GGA-PBE gives tin antimonide (SnSb) [No. 123] (+0.75% uniaxial strain along [110]) an average transverse strain of -0.327 %.
As measured, CdF2 (Fm-3m) has a volume of 13.03 Å³/atom (diffraction). SevenNet-l3i5+D3(BJ) (machine-learned potential) gives cadmium fluoride (CdF<sub>2</sub>) [No. 164] a volume of 13.6 A^3/atom.